{"formula": "As1 Ga1 In2 Sb2", "sg": "No. 8", "xc": "PET-MAD-S 1.6 (machine-learned potential)", "bulk elastic modulus [GPa]": 48}
{"formula": "RuIrSi4", "sg": "R-3m", "xc": "PET-OMat-S (machine-learned potential)", "remark": "doubtful: it relaxed to a cell whose proportions differ from the given one's by over 8%", "bulk elastic modulus [GPa]": 174}
{"formula": "Co8 Nb3 Ta1", "sg": "No. 115", "xc": "MACE-MPA-0 (machine-learned potential)", "bulk elastic modulus [GPa]": 236}
{"formula": "PbGeSi4N8", "sg": "Pm", "xc": "DFT (PBE)", "bulk elastic modulus [GPa]": 155}
{"formula": "rock-salt InN", "measured": "bulk modulus 163 GPa (rock-salt, high-pressure phase, zero-pressure value, energy-dispersive XRD)", "xc": "MACE-MPA-0 (machine-learned potential)", "bulk elastic modulus [GPa]": 171}
{"formula": "ilmenite NaSbO3", "sg": "R-3", "xc": "DFT (PBE)", "bulk elastic modulus [GPa]": 71}
{"formula": "Co3 Pd1", "sg": "No. 166", "xc": "PET-OMat-S (machine-learned potential)", "bulk elastic modulus [GPa]": 185}
{"formula": "As2 Ga4 P1 Sb1", "sg": "No. 25", "xc": "DFT (PBE)", "bulk elastic modulus [GPa]": 55}
{"formula": "YPtBi", "sg": "P42/mmc", "xc": "SevenNet-0 (machine-learned potential)", "bulk elastic modulus [GPa]": 92}
{"formula": "CoCd5O6", "sg": "P3m1", "xc": "CHGNet 0.3.0 (machine-learned potential)", "bulk elastic modulus [GPa]": 90}
{"formula": "Al3Sb2As", "sg": "P3m1", "xc": "DFT-LDA", "bulk elastic modulus [GPa]": 61}
{"formula": "NiO", "sg": "R-3m", "measured": "bulk modulus 203 GPa (powder, synchrotron x-ray diffraction to 8 GPa)", "xc": "PBE+U", "bulk elastic modulus [GPa]": 199}
{"formula": "Ru3 Sb1", "sg": "No. 221", "case": "at the lattice parameters of Ni3Sb", "xc": "DFT (PBEsol)", "bulk elastic modulus [GPa]": 562}
{"formula": "Au1 Fe1 Ni1 Pt1", "sg": "No. 47", "xc": "SevenNet-0 (machine-learned potential)", "remark": "not the ground state", "bulk elastic modulus [GPa]": 183}
{"formula": "HfTi2Nb2N5", "sg": "R3m", "xc": "MACE-MPA-0 (machine-learned potential)", "bulk elastic modulus [GPa]": 282}
{"formula": "CsCl-type PdMg", "sg": "No. 221", "xc": "PET-MAD-S 1.6 (machine-learned potential)", "bulk elastic modulus [GPa]": 92}